When zincite (zinc(II) oxide) is calculated with DFT (PBE) (remark: doubtful), the mean electronic relative permittivity is 5.493. Experimentally, it has an electronic permittivity of 3.7 (optical frequencies).
We ran HSE06@PBE on monoclinic lithium beryllium silicate (Pc, no. 7) and found that its computed smallest direct gap is 8.209 eV.
When zinc silicate phase II (+1.5% biaxial strain in the (001) plane) is calculated with mBJ (remark: doubtful), the hole mass (harmonic mean over directions) is 3.229 m_e.
When InGaO2 (R3m) is calculated with DFT (LDA), the density of states within about 0.2 eV of the Fermi level is 0.119 states/eV per atom.
When NaTl2Bi (Fm-3m) is calculated with SevenNet-0 (machine-learned potential), the lowest optical phonon at the zone centre (negative if imaginary) is 37.49 cm⁻¹.
We ran MACE-MPA-0 (machine-learned potential) on orthorhombic Ta₂AuAg (Pmmm, no. 47) and found that its formation energy is 0.16 eV per atom.
We ran MACE-MPA-0 (machine-learned potential) on a sheet of VS2 (on the lattice of WS2) and found that its lowest optical phonon at the zone centre (negative if imaginary) is 192.4 cm⁻¹.
When monoclinic sodium ferrite (C2/m, no. 12) (-2% biaxial strain in the (001) plane) is calculated with DFT (PBEsol), the lattice constant a is 5.223 Å, the lattice constant c is 5.627 Å, the density is 4.567 g/cm³ and the strain normal to the (001) plane is 0.928 %. When unstrained NaFeO2 (phase not stated) is measured, the density is 4.05 g/cm³.
We ran DFT (r2SCAN) on tetragonal thorium germanate (I4₁/a, no. 88) (+1.5% biaxial strain in the (001) plane, other dimensions held) (remark: without LO-TO splitting) and found that its highest zone-center phonon frequency is 747 cm⁻¹.
When orthorhombic ordered W₀.₇₅Mo₀.₂₅O₃ (Pmm2, no. 25) (-1.6% biaxial strain in the (001) plane) is calculated with PET-MAD-S 1.6 (machine-learned potential), the volume is 13.8 Å³ per atom.
When trigonal Ge₇C (P3m1, no. 156) (+1.6% biaxial strain in the (0001) plane) is calculated with DFT (PBEsol), the computed band gap is 0.00 eV.
When 15R-SiC (R3m) (+1% biaxial strain in the (0001) plane) is calculated with PET-OMat-S (machine-learned potential), the volume is 10.7 Å³ per atom. Experimentally, unstrained SiC (P3m1) has a volume of 10.33 Å³/atom (diffraction).
When ice VIII (water) (I4₁/amd, no. 141) (+1% biaxial strain in the (001) plane) is calculated with PBE+D3(BJ), the computed smallest direct gap is 5.584 eV. Experimentally, unstrained H2O (ice, P63/mmc) has an optical gap of 7.4 eV (ultraviolet absorption edge).
We ran SevenNet-l3i5+D3(BJ) (machine-learned potential) on trigonal Al₄TeSe₂S (P3m1, no. 156) (-1.6% uniaxial strain along [1-100]) and found that its volume is 25.8 Å³ per atom.
We ran PBE+D3(BJ) on cubic perovskite potassium magnesium trifluoride (Pm-3m, no. 221) (remark: doubtful) and found that its hole mass (harmonic mean over directions) is 2.578 m_e.
When CdZn3SeTe3 (P3m1) is calculated with Stillinger-Weber (force field), the shear modulus (Hill average) is 22.03 GPa, the Young's modulus (Hill average) is 58.10 GPa, the elastic constant C11 is 81.56 GPa, the elastic constant C12 is 39.49 GPa, the elastic constant C13 is 36.82 GPa and the elastic constant C33 is 90.71 GPa.
When monoclinic NiCu₄Al₅ (C2/m, no. 12) is calculated with PET-OMat-S (machine-learned potential), the formation energy is -0.30 eV per atom.
When monoclinic K₂Fe₂Ge₂O₇ (Cm, no. 8) is calculated with PBE+U, the net magnetic moment is 0.61 μB per atom.
When MnSbO3 (R3m) (-3% biaxial strain in the (0001) plane) is calculated with MACE-MPA-0 (machine-learned potential), the volume is 12.7 Å³ per atom.
When cubic K₃TeF (Pm-3m, no. 221) (-1.2% biaxial strain in the (001) plane) is calculated with HSE06@PBE, the computed band gap is 3.44 eV.
We ran DFT (PBE) on orthorhombic CoNiB (Ima2, no. 46) (-1.5% biaxial strain in the (001) plane, other dimensions held) (remark: doubtful) and found that its energy relative to the unstrained cell is 7.073 meV/atom.
We ran DFT (PBEsol) on orthorhombic Ta₂TiVC₄ (Pmmm, no. 47) (-1.6% biaxial strain in the (010) plane) and found that its volume is 10.0 Å³ per atom.
We ran r2SCAN+D3(BJ) on In2Ga3N2As3 (Imm2) (-0.5% uniaxial strain along [100]) and found that its computed band gap is 0.00 eV.
We ran GW (G₀W₀@PBEsol) on tetragonal ordered Hf₀.₅Ti₀.₅O₂ (I-4m2, no. 119) and found that its computed band gap is 4.12 eV. As measured, Hf0.5Ti0.5O2 (orthorhombic, Pbcn) has an optical gap of 3.42 eV (film, annealed, indirect allowed transition, XPS Hf:Ti 0.38:0.62, optical absorption).